Calculated properties

With r²SCAN, we obtain for rhombohedral MgHg5ZnTe7 (R3m, No. 160) an atomic volume of 34 Å³ per atom. Calculations on orthorhombic BeCdSe2 (Pmc21, No. 26) with OFR2 yield an atomic volume of 22 Å³ per atom. Calculations on cubic AlTaO4 (F-43m, No. 216) with LDA yield an atomic volume of 23 Å³ per atom. As measured, AlTaO4 (C2/m) has a volume of 11.73 Å³/atom (diffraction). Calculations on hexagonal BaCaOTe (P63mc, No. 186) with PBEsol yield an atomic volume of 30 Å³ per atom. Calculations on orthorhombic AuCuSn (Imm2, No. 44) with LDA (remark: doubtful: it relaxed to a cell whose proportions differ from the given one's by over 8%) yield an atomic volume of 18 Å³ per atom. With r²SCAN, we obtain for monoclinic NiCuAl2 (Cm, No. 8) an atomic volume of 12 Å³ per atom. Calculations on cubic Fr2MoAuI6 (Fm-3m, No. 225) with r²SCAN yield an atomic volume of 40 Å³ per atom. With r2SCAN+D3(BJ), we obtain for trigonal TiPt2S2Se4 (P3m1, No. 156) (under 2 GPa) an atomic volume of 20 Å³ per atom. Calculations on orthorhombic Sr4NiPtCu2P4 (Imm2, No. 44) with r2SCAN+SOC yield an atomic volume of 21 Å³ per atom. Calculations on SnGeBi2Te5 (R3m) with LDA yield an atomic volume of 31 Å³ per atom. Calculations on orthorhombic Sc3InYN5 (Imm2, No. 44) with PBEsol yield an atomic volume of 12 Å³ per atom. Calculations on monoclinic Mo3Ag (P2/m, No. 10) with MS-PBEl yield an atomic volume of 16 Å³ per atom.